Calculated properties

Q: What does PET-OMat-S (machine-learned potential) give for MgZnCr2O8 in P2?
A: The cell volume per atom is 10.4 Å³ per atom.

Task: estimate the DFT-LDA result for RbBr (rubidium bromide) in Pm-3m (-2% biaxial strain in the (001) plane) (remark: without LO-TO splitting).
Answer: highest phonon wavenumber at q = 0 (without LO–TO splitting) 97 1/cm
Experiment gives RbBr (Fm-3m) a highest zone-centre phonon of 88 cm⁻¹ (film, far-infrared transmission).

Task: estimate the MACE-MPA-0 (machine-learned potential) result for BiCoO2S in P4mm.
Answer: lowest zone-center optical phonon frequency (negative if imaginary) 89.15 1/cm

Q: What does DFT-LDA give for V2TaNbO8 in C2/m (+3% biaxial strain in the (100) plane)?
A: The computed band gap Eg is 0.00 eV.

Q: What does PET-MAD-S 1.6 (machine-learned potential) give for Ti5Al2C3 MAX phase (-0.5% biaxial strain in the (10-10) plane)?
A: The cell volume per atom is 13.1 Å³ per atom.

Q: What does DFT-LDA give for Pd4AuCuSn2 in Amm2?
A: The near-Fermi-level density of states (DOS, window half-width ≈ 0.2 eV) is 0.406 states/eV per atom.

Q: What does DFT (PBE) give for ZrCoH3 (zirconium cobalt hydride) in Cmcm?
A: The enthalpy of formation is -0.41 eV atom⁻¹.

Task: estimate the GW (G₀W₀@LDA) result for 1T-hafnium disulfide in P-3m1 (+3% biaxial strain in the (0001) plane, other dimensions held).
Answer: computed direct gap Eg,dir 2.911 eV

Q: What does DFT (PBEsol) give for Cs4SnS4 in P-43m (+1.2% biaxial strain in the (001) plane)?
A: The cell volume per atom is 37.5 Å³ per atom.

Q: What does DFT (PBEsol) give for SrZrPt4 in F-43m (+1.5% biaxial strain in the (110) plane)?
A: The crystal density is 14.39 g/cm³, the average nearest-neighbor distance is 2.795 angstrom, the minimum first-shell coordination distance d_min of Pt is 2.639 angstrom, the longest Pt bond length in the first coordination shell is 2.732 angstrom and the out-of-plane strain normal to (110) is -1.482 %.

Task: estimate the SevenNet-l3i5 (machine-learned potential) result for C15b ZrNi5.
Answer: cell volume per atom 12.5 Å³ per atom

Task: estimate the MEAM (force field) result for tetrataenite (NiFe) (-2.4% biaxial strain in the (001) plane).
Answer: cell volume per atom 11.1 Å³ per atom
As measured, unstrained NiFe (P4/mmm) has a volume of 11.49 Å³/atom (diffraction).

Task: estimate the DFT (PBE) result for cubic indium nitride (+1% biaxial strain in the (111) plane).
Answer: cell volume per atom 16.2 Å³ per atom
Experimentally, unstrained InN (P63mc) has a volume of 15.39 Å³/atom (diffraction).

Task: estimate the DFT-LDA result for ordered Mg0.5Zn0.5O in P3m1 (-1% biaxial strain in the (0001) plane).
Answer: a 3.195 angstrom, cell length c 15.43 angstrom, crystal density 4.444 g/cm³, average nearest-neighbor distance 1.944 angstrom, minimum first-shell coordination distance d_min of Zn 1.946 angstrom and longest Zn bond length in the first coordination shell 1.961 angstrom

Task: estimate the PET-OMat-S (machine-learned potential) result for CdHgSeTe in Pmm2 (-3% biaxial strain in the (001) plane, other dimensions held).
Answer: E_strain 16.65 meV/atom and half-trace of the in-plane stress tensor (compression negative) -2.840 GPa

Q: What does r2SCAN+rVV10 give for TaCoCu in Imma?
A: The near-Fermi-level density of states (DOS, window half-width ≈ 0.2 eV) is 1.150 states/eV per atom.

Q: What does DFT (PBEsol) give for Ga3PSb2 in P3m1?
A: The a is 4.168 angstrom, the cell length c is 10.23 angstrom, the crystal density is 5.220 g/cm³, the average nearest-neighbor distance is 2.497 angstrom, the minimum first-shell coordination distance d_min of Sb is 2.591 angstrom and the longest Sb bond length in the first coordination shell is 2.651 angstrom.

Q: What does DFT (PBEsol) give for BaSrTi2O6 (BST50) in Cm (-0.8% biaxial strain in the (010) plane)?
A: The cell volume per atom is 12.2 Å³ per atom.

Q: What does WC give for Pd3Ni3GeSi2 in P-6?
A: The near-Fermi-level density of states (DOS, window half-width ≈ 0.2 eV) is 0.254 states/eV per atom.

Task: estimate the GFN1-xTB (tight binding) result for Chevrel-phase LiMo6Se8 in R-3 (-4.5% biaxial strain in the (0001) plane, other dimensions held).
Answer: computed band gap Eg 0.00 eV
In the lab, unstrained LiMo6Se8 (R-3) shows a band gap of 0 eV (a metal, no gap).

Task: estimate the MACE-MPA-0 (machine-learned potential) result for Al4NPAs2 in R3m (remark: without LO-TO splitting).
Answer: highest phonon wavenumber at q = 0 (without LO–TO splitting) 645 1/cm

Q: What does r2SCAN meta-GGA give for MoTi4V2N7 in R3m?
A: The computed band gap Eg is 0.00 eV.

Q: What does PET-OMAD-S (machine-learned potential) give for Sc4AlGaN6 in C2?
A: The cell volume per atom is 10.4 Å³ per atom.

Task: estimate the DFT (PBE) result for rock-salt titanium nitride.
Answer: cell volume per atom 9.6 Å³ per atom
In experiments on it, the volume is 9.49 Å³/atom (diffraction).